Task: estimate the PBEsol result for GeNiPd [P6_3/mmc].
Answer: energy of formation -0.27 eV/atom

Q: What does PBEsol give for CdHgMgSe3 [P3m1] (-0.8% biaxial strain in the (11-20) plane) (remark: doubtful: the gap is so narrow that the bands may be inverted)?
A: The hole mass (harmonic mean over directions) is 0.094 m_e.

Q: What does SevenNet-l3i5 (machine-learned potential) give for ordered In0.5Ga0.5AlO3 [R3] (+1.6% uniaxial strain along [0001])?
A: The energy relative to the unstrained cell is 2.172 meV/atom and the uniaxial stress, positive in tension is 4.316 GPa.

Task: estimate the MACE-MPA-0 (machine-learned potential) result for Ag3KO2 [P-3m1].
Answer: elastic constant C11 37.32 GPa, elastic constant C12 23.88 GPa, elastic constant C13 10.01 GPa, elastic constant C33 14.99 GPa and elastic constant C44 5.71 GPa

Q: What does r2SCAN+rVV10 give for ordered PbZr0.5Ti0.5O3 [P4/mmm] (at 9 GPa) (remark: doubtful)?
A: The mean electron mass is 0.77 m_e.

Task: estimate the PBE result for Ni2WSb [Fm-3m].
Answer: net moment 0.25 μB/atom

Task: estimate the PBE result for Ti3VO8 [Immm] (-1% uniaxial strain along [010]).
Answer: lattice constant a 5.913 Å, lattice constant b 6.466 Å, lattice constant c 6.554 Å, density 4.274 g/cm³, mean distance to the nearest neighbour 1.942 Å and shortest distance from O to its first shell of neighbours 1.932 Å

Task: estimate the PBE result for Al2O6PbTi [P4/mmm].
Answer: lowest optical phonon at the zone centre (negative if imaginary) -390.3 cm⁻¹

Q: What does PBE give for CO8Sn3 [C2]?
A: The mean electron mass is 0.33 m_e.

Q: What does PBEsol give for CrRu3Si4 [R3]?
A: The density is 7.680 g/cm³, the mean distance to the nearest neighbour is 2.360 Å, the lattice constant a is 6.575 Å, the lattice constant c is 8.101 Å and the mean distance from the Ru site to its 13 nearest neighbours is 2.668 Å.

Q: What does r2SCAN give for rock-salt GaP (remark: without LO-TO splitting)?
A: The top optical phonon is 115 cm-1.
Measurements on GaP (zinc blende, F-43m) find a highest zone-centre phonon of 367 cm⁻¹ (Raman spectroscopy).

Task: estimate the LDA result for C2GePb3 [P3m1] (remark: doubtful: it includes the strain energy of another functional's geometry).
Answer: energy of formation 1.24 eV/atom

Q: What does SCAN give for IrLaSi3 [I4mm] (-2.25% biaxial strain in the (110) plane, other dimensions held)?
A: The computed band gap is 0.00 eV.
In the lab, unstrained IrLaSi3 (I4mm) shows a band gap of 0 eV (a metal, no gap).

Q: What does r2SCAN+SOC give for Na3O4V [I-42m] (remark: doubtful)?
A: The hole mass (harmonic mean over directions) is 6.660 m_e.

Q: What does r2SCAN give for ordered Sn0.3Si0.7 [I-4m2]?
A: The lattice constant a is 4.057 Å, the lattice constant c is 29.14 Å, the density is 3.827 g/cm³, the mean distance to the nearest neighbour is 2.469 Å, the shortest distance from Si to its first shell of neighbours is 2.403 Å and the longest distance from Si to its first shell of neighbours is 2.560 Å.

Task: estimate the GFN1-xTB (tight binding) result for BN [F-43m].
Answer: shear modulus (Hill average) 359.4 GPa, Young's modulus (Hill average) 824.7 GPa, energy relative to the P-6m2 structure -116.3 meV/atom, Poisson's ratio (Hill average) 0.147 and Vickers hardness (empirical estimate) 54.27 GPa
As measured, it has a shear modulus of 405 GPa (cubic, polycrystal, 298 K), a Young's modulus of 850 GPa (cubic, ceramic, 298 K), a Poisson's ratio of 0.12 (cubic) and a Knoop hardness of 4700 kgf/mm², or 46.09 GPa (cubic, 298 K).